First-principles data

We ran G0W0 from r²SCAN (with r²SCAN's spin-orbit coupling added) on CdZnSeS in R3m and found that its theoretical smallest direct gap from G0W0 with spin-orbit coupling is 1.83 eV and its theoretical E_g,dir − E_g (G0W0+SOC) is 0.00 eV. When rhombohedral PtIr3 in #166 is calculated with vdW-DF3-opt2, the formation enthalpy is 0.04 eV atom⁻¹. When tetragonal KTlC4N4 in #88 is calculated with r²SCAN+rVV10, the total magnetic moment per atom is 0.00 Bohr magnetons per atom. When CuNiSbS3 in P212121 is calculated with r²SCAN+rVV10, the formation enthalpy is -0.40 eV atom⁻¹. We ran DFT (r2SCAN) on the (110) surface of orthorhombic Al2Ag3K in #63 (terminated at a different atomic plane) and found that its E_surf is 0.75 J/m². When tetragonal Ba2S3 in #109 is calculated with HSEsol, the theoretical energy band gap is 2.53 eV. When rhombohedral Al5Ag12Sr2 in #166 is calculated with DFT (r2SCAN), the theoretical energy band gap is 0.00 eV. We ran r²SCAN+rVV10 on tetragonal RhLaBa2 in #129 and found that its theoretical energy band gap is 0.00 eV. We ran r²SCAN+U on triclinic V6Fe4Mn3O24 in #2 (remark: without scattering by spins) and found that its κ_L along a at 300 K (BTE, r2SCAN+U) is 1.68 W/m-K, its b-axis lattice thermal conductivity κ_l at T = 300 K from Boltzmann transport theory at the r²SCAN+U level is 1.98 W/m-K, its r²SCAN+U Boltzmann transport lattice thermal conductivity κ_lat along [001] at 300 K is 1.67 W/m-K, its phonon thermal conductivity κ_ph in the direction where it is highest, from the Boltzmann equation with r2SCAN+U at 300 K is 1.98 W/m-K and its directionally averaged isotopically pure lattice thermal conductivity κ_lat at 300 K from the Boltzmann transport equation with r²SCAN+U is 1.73 W/m-K. When NaTlNiF6 in P-31c is calculated with hybrid DFT (HSE06) (remark: the magnetic order is undecided), the largest atom-resolved magnetic moment is 1.76 Bohr magnetons, the μ_0M is 0.18 T and the energy gain of the FM state over the most stable alternative spin configuration is 0.0 meV per magnetic atom. When tetragonal Mn3Cu3O8 in #96 is calculated with r²SCAN+U, the total magnetic moment per atom is 0.57 Bohr magnetons per atom. When In2Te2S in Cc is calculated with r²SCAN's bands fitted to HSE06's (with spin-orbit coupling), the electronic band gap used (HSE06 hybrid functional, spin-orbit effects included) is 1.79 eV. When the (0001) surface of hexagonal Bi3CuNd5 in #193 is calculated with r²SCAN+rVV10, the vacuum work function is 2.93 eV. We ran r²SCAN, at 300 K with vibrations on monoclinic Ca3Si2O7 in #14 and found that its phonon-corrected volume V at 300 K from the r2SCAN meta-GGA is 13.57 Å³/atom. Experimentally, Ca3Si2O7 (P21/c) has a volume of 13.35 Å³/atom (diffraction). When CaY4Si3O13 in P63 (temperature: 300) is calculated with Boltzmann equation in the hybrid HSE06, the direction-averaged lattice thermal conductivity κ_lat at 300 K from the HSE06 phonon BTE is 1.54 W/m-K, the lowest directional lattice thermal conductivity at 300 K from the Boltzmann transport equation with HSE06 is 1.42 W/m-K, the lattice thermal conductivity anisotropy ratio κ_max/κ_min at 300 K (BTE, HSE06) is 1.26, the mean frequency-normalised phonon linewidth at 300 K from HSE06 Boltzmann transport is 3.74 % and the proportion of lattice thermal conductivity due to interband phonon tunnelling at 300 K (Boltzmann transport, HSE06) is 47.51 %. When hexagonal AlCr2TiC2 in #194 is calculated with DFT (r2SCAN), the largest atom-resolved magnetic moment is 1.56 Bohr magnetons, the μ_0M is 0.00 T, the magnitude of the spin polarisation P at the Fermi energy is 0.00 % and the energy gain of the FM state over the most stable alternative spin configuration is -38 meV per magnetic atom. When orthorhombic Pb2Pt3Te2 in #59 is calculated with r²SCAN+rVV10, the G-modulus is 20 GPa and the elastic modulus (E) is 51 GPa. We ran DFT (r2SCAN) on Ca2RuIrO6 in C2/m and found that its formation enthalpy is -1.99 eV atom⁻¹. When monoclinic VOF2 in #9 is calculated with Boltzmann equation in the hybrid HSE06, the proportion of lattice thermal conductivity due to interband phonon tunnelling at 300 K (Boltzmann transport, HSE06) is 6.47 % and the mean frequency-normalised phonon linewidth at 300 K from HSE06 Boltzmann transport is 2.22 %. We ran r²SCAN+rVV10 on Ruddlesden-Popper Sr2TiO4 in I4/mmm and found that its theoretical energy band gap is 2.44 eV. As measured, Sr2TiO4 (I4/mmm) has a band gap of 3.52 eV (powder, 295 K, diffuse reflectance). When monoclinic LuLi3I6 in #5 is calculated with hybrid DFT (HSE06), the theoretical E_g^dir is 4.52 eV. We ran DFT (r2SCAN) on tetragonal Pb4Tl5 in #139 and found that its mean atomic volume is 30.7 Å³/atom. We ran DFT (r2SCAN) on the (10-12) surface of trigonal Ru2Sc3Li in #164 and found that its E_surf is 1.58 J/m². We ran strained cells' levels (r²SCAN, without spin-orbit coupling) on trigonal PbS2 in #164 and found that its deformation potential constant E_1 for electrons is 1.9 eV.